Computed values

[PBE+U] V₃Tl₃Mn₂O₁₄ [P31m]: heat of formation = -1.78 eV/atom
[AM05] Pd₂PtFe₉ [P4/mmm] (remark: doubtful: it includes the strain energy of another functional's geometry): heat of formation = 0.05 eV/atom
[PBE+U] Ni₂₁Gd₂C₆ [Fm3̄m]: magnetic moment per atom = 0.47 μB/atom
[GGA-PBE] cubic ZrSrO₃ [Pm3̄m] (remark: doubtful): lowest ω_opt(Γ) (< 0 if imaginary) = -68.90 cm-1
[GGA-PBE] CuPt-ordered Ga₀.₅Al₀.₅As, uniaxial [0001] strain of +1.5%, laterally clamped: electron effective mass = 0.04 m₀
[GGA-PBEsol] Ga2AlPAs2 [P3m1]: mean atomic volume = 21.9 Å3/atom
[DFT-LDA] ZrCaO₂Se [P4/mmm]: lowest ω_opt(Γ) (< 0 if imaginary) = -240.4 cm-1
[GFN1-xTB (tight binding)] WMoS2Se2 [P-3m1], +0.5% uniaxial strain along [1-100] (remark: doubtful: it relaxed to a cell whose proportions differ from the given one's by over 8%): reciprocal of the direction-averaged inverse hole effective mass = 0.945 m₀, ΔE vs. the undeformed cell = 0.226 meV per atom, uniaxial stress (+ tensile, − compressive) = 0.778 GPa
[GGA-PBEsol] O3-NaCoO2 [R-3m], -4.5% uniaxial strain along [0001]: unit-cell parameter a = 2.917 Å, lattice constant c = 14.69 Å, density ρ = 5.243 g/cm³, average distance from each atom to its closest neighbor = 2.010 Å, d_min(Na–first shell) = 2.267 Å, maximum distance from Na to its first-shell neighbors = 2.267 Å; vs lab value: unstrained NaCoO2 (rhombohedral, ABCABC oxygen packing, R-3m): a = 2.88, c = 15.58 Å (powder)
[r²SCAN] Nb₂TaZrN₄ [P3m1]: density of states within about 0.2 eV of the Fermi energy = 0.215 states/eV per atom
[SCC-DFTB (tight binding)] BC8 C, under biaxial strain of +2.4% in the (110) plane: electron effective mass = 0.53 m₀; vs lab value: unstrained C (diamond, Fd-3m): electron mass 0.386 m_e (single crystal, conductivity, time-resolved cyclotron resonance)
[PBE+D3(BJ)] As₂Te₃ [C2/m], uniaxial strain ε = +1.6% along [100]: maximum distance from Te to its first-shell neighbors = 3.134 Å, average lateral strain = -0.241 %
[rSCAN] InBiSeTe₂, isolated sheet: electron effective mass = 0.27 m₀
[optB88-vdW] MoReTe4 [C2/m], +2.4% uniaxial strain along [010], other dimensions held: density of states within about 0.4 eV of the Fermi energy = 0.425 states/eV per atom
[TPSS] Hf₂CN [C2/m], in the unit cell of Nb₂CN: density of states within about 0.2 eV of the Fermi energy = 0.209 states/eV per atom
[RPBE] ZrSSe, isolated sheet: electron affinity χ = 5.08 eV
[RPBE] AlN [F4̄3m], uniaxial strain ε = -1% along [001]: mean atomic volume = 10.7 Å3/atom; vs lab value: unstrained AlN (P63mc): volume 10.43 Å³/atom (diffraction)
[SevenNet-l3i5 (machine-learned potential)] Pd₂CoFeB₄ [Pm] (remark: doubtful: it relaxed to a cell whose proportions differ from the given one's by over 8%): bulk modulus B = 247 GPa
[rev-vdW-DF2] Pb₂Si₃C₃Sn₂ [R3m], in the unit cell of Ge₂Si₃C₃Sn₂: density of states within about 0.2 eV of the Fermi energy = 0.315 states/eV per atom
[GGA-PBEsol] WS2, sheet, +1% biaxial strain in its plane: E_vac − E_VBM = 5.75 eV
[vdW-DF-C09] NbLi₆AsO₈ [P2] (remark: doubtful): reciprocal of the direction-averaged inverse hole effective mass = 1.811 m₀
[GGA-PBEsol] ZnCd₂Te₃ [Imm2]: unit-cell parameter a = 4.478 Å, lattice constant b = 13.46 Å, lattice constant c = 6.367 Å, density ρ = 5.823 g/cm³, average distance from each atom to its closest neighbor = 2.691 Å
[PBE0] Ge3Si3N8 [Pm]: computed Eg = 5.57 eV
[r²SCAN] Mo [Im3̄m]: mean atomic volume = 15.7 Å3/atom; vs lab value: volume 15.57 Å³/atom (diffraction)